Computed values

sX-LDA predicts that H3OI (space group R3m) (remark: doubtful: it relaxed to a cell whose proportions differ from the given one's by over 8%) has a volume of 15.3 Å3/atom.
GGA-PBEsol gives cubic Ba$_{3}$MgO$_{4}$ (space group No. 221) a volume of 18.7 Å3/atom.
r²SCAN gives rock-salt InAs (space group Fm-3m) a volume of 22.9 Å3/atom. In experiments on InAs (F-43m), the volume is 27.79 Å³/atom (diffraction).
r²SCAN gives rhombohedral AuInS$_{2}$ (space group No. 166) a volume of 23.8 Å3/atom.
N12 gives hexagonal LuPdSi (space group No. 194) a volume of 17.5 Å3/atom.
GGA-PBEsol gives tetragonal Ga$_{3}$P$_{2}$Sb (space group No. 119) (at 6 GPa) a volume of 21.1 Å3/atom.
PET-OMat-S (machine-learned potential) predicts that Heusler ScCo$_{2}$Sn (under biaxial strain of +1.5% in the (001) plane) has a volume of 15.2 Å3/atom. In the lab, unstrained ScCo2Sn (Fm-3m) shows a volume of 14.81 Å³/atom (diffraction).
BEEF-vdW gives rhombohedral CdPb$_{3}$S$_{3}$Se (space group No. 160) a volume of 26.7 Å3/atom.
MS2 gives tetragonal AlB$_{2}$N$_{2}$P (space group No. 119) a volume of 9.3 Å3/atom.
TM predicts that cubic LiZrIrSn (space group No. 216) has a volume of 16.6 Å3/atom.
GGA-PBEsol predicts that tetragonal ordered Mg$_{0.2}$Hg$_{0.8}$S (space group No. 119) has a volume of 24.8 Å3/atom.
r²SCAN+SOC gives tetragonal HfZrMoRh (space group No. 99) (at 6 GPa) a volume of 17.3 Å3/atom.
optB88-vdW gives TaNbPd (space group P4/nmm) a volume of 17.1 Å3/atom.
TM gives SbCu (space group P63/mmc) a volume of 18.6 Å3/atom.
GGA-PBEsol gives GaN a volume of 11.4 Å3/atom. As measured, it has a volume of 11.52 Å³/atom (diffraction).
GGA-PBEsol gives hexagonal Ru$_{3}$Zn (space group No. 187) a volume of 13.4 Å3/atom.
r²SCAN gives monoclinic RbTlIn$_{2}$Cl$_{4}$ (space group No. 10) (under biaxial strain of +2.4% in the (010) plane) a volume of 34.4 Å3/atom.
GGA-PBEsol gives trigonal CsPbTlCl$_{6}$ (space group No. 149) (under biaxial strain of +1% in the (11$\bar{2}$0) plane) a volume of 37.3 Å3/atom.
PET-OMAD-S+D3(BJ) (machine-learned potential) gives tetragonal AgCuIn$_{2}$Se$_{4}$ (space group No. 82) (at 4 GPa) a volume of 23.5 Å3/atom.
HSE gives hexagonal WRh$_{3}$ (space group No. 194) a volume of 13.8 Å3/atom. When it is measured, the volume is 14.00 Å³/atom (diffraction).
Stillinger-Weber (force field) predicts that rhombohedral Cd$_{3}$ZnS$_{2}$Te$_{2}$ (space group No. 160) has a volume of 27.8 Å3/atom.
rVV10 gives hexagonal BCl$_{3}$ (space group No. 176) a volume of 24.6 Å3/atom. When BCl3 (P63/m) is measured, the volume is 26.21 Å³/atom (diffraction).
TM predicts that orthorhombic TaZr$_{2}$CN$_{2}$ (space group No. 44) has a volume of 11.7 Å3/atom.
r²SCAN+D3(BJ) gives NaAlSbH (space group P63mc) a volume of 21.7 Å3/atom.
HSE gives orthorhombic Si$_{2}$CGe (space group No. 31) (-1.2% [010] uniaxial strain) a volume of 14.8 Å3/atom.
mBEEF gives WC-type HfS a volume of 16.7 Å3/atom.
PET-OMat-S (machine-learned potential) gives tetragonal Pt$_{2}$AuCu (space group No. 123) a volume of 15.4 Å3/atom.
WC predicts that tetragonal TiMn$_{2}$ (space group No. 139) has a volume of 12.0 Å3/atom. In experiments on TiMn2 (P63/mmc), the volume is 13.38 Å³/atom (diffraction).
GGA-PBEsol gives CoAlSi (space group F-43m) a volume of 13.5 Å3/atom.
r²SCAN gives Sr3CuAg2As3 (space group R32) a volume of 24.4 Å3/atom.
PET-MAD-S 1.6+D3(BJ) (machine-learned potential) gives AgCd2AlTe4 (space group I-42m) (at 1.5 GPa) a volume of 31.2 Å3/atom.
HSE gives tetragonal Ag$_{2}$Au (space group No. 139) (under biaxial strain of +2% in the (001) plane) a volume of 17.8 Å3/atom.